First-principles data

Q: What does r2SCAN+rVV10 give for CsC2N2I3 in Pmmn?
A: The density ρ is 3.87 g cm⁻³, the signed distance to the hull of all other phases (positive above) is 457 meV atom⁻¹ and the E_coh is 3.80 eV atom⁻¹.

Task: estimate the DFT-LDA result for La₂Be₂TiO₇ in P4̄2₁m, #113 (compare: mixture).
Answer: V0 (LDA) 11.88 Å³ per atom and energy of formation ΔEf (DFT-LDA) -3.470 eV atom⁻¹

Task: estimate the DFT (r2SCAN) result for Ga₆P₇H₃ in P1, #1.
Answer: V/N 18.1 Å³ per atom

Task: estimate the DFT (r2SCAN) result for Ti₃BC in R3̄m, #166.
Answer: E_form -0.74 eV atom⁻¹

Task: estimate the r2SCAN+rVV10 result for Cs₂Sn₂S₅ in I4̄2m, #121.
Answer: density ρ 3.53 g cm⁻³, signed distance to the hull of all other phases (positive above) 56 meV atom⁻¹ and E_coh 3.54 eV atom⁻¹

Q: What does r2SCAN+rVV10 give for BaFe₄S₅ in Imma, #74?
A: The magnetization M is 0.00 Bohr magnetons per atom.

Q: What does DFT (r2SCAN) give for CsMnVSe₄ in I4̄, #82?
A: The E_form is -1.02 eV atom⁻¹.

Q: What does hybrid DFT (HSE06) give for Rb2CdCl4 in I4/mmm?
A: The computed Eg is 4.56 eV.

Task: estimate the DFT (r2SCAN) result for BeHf₄N₅ in R3m, #160.
Answer: E_form -1.65 eV atom⁻¹

Experiment gives CuCl (F-43m) a band gap of 3.4 eV.
Task: estimate the hybrid DFT (HSE06) result for CuCl in P6₃, #173.
Answer: computed Eg 3.26 eV

Q: What does r2SCAN+rVV10 give for Gd₂NI₃ in C2/m, #12?
A: The density ρ is 6.30 g cm⁻³ and the E_coh is 4.64 eV atom⁻¹.

Q: What does DFT (PBE) give for scheelite-type CaSeO₄?
A: The magnetization M is 0.00 Bohr magnetons per atom.

Task: estimate the DFT (r2SCAN) result for KCuFe₂O₄ in C2, #5.
Answer: density ρ 3.64 g cm⁻³, signed distance to the hull of all other phases (positive above) 33 meV atom⁻¹ and E_coh 4.67 eV atom⁻¹

Task: estimate the DFT (r2SCAN) result for K2MgSi in Cmcm.
Answer: computed direct gap Eg^dir 0.73 eV

Task: estimate the r2SCANh result for Cr₂VO₆ in Pna2₁, #33.
Answer: computed direct gap Eg^dir 0.64 eV and density ρ 4.82 g cm⁻³

As measured, Co2(AsO4)Cl (P21/m) has a volume of 13.98 Å³/atom (diffraction).
Q: What does r2SCAN+U give for Co₂(AsO₄)Cl in P2₁/m, #11?
A: The V/N is 14.1 Å³ per atom.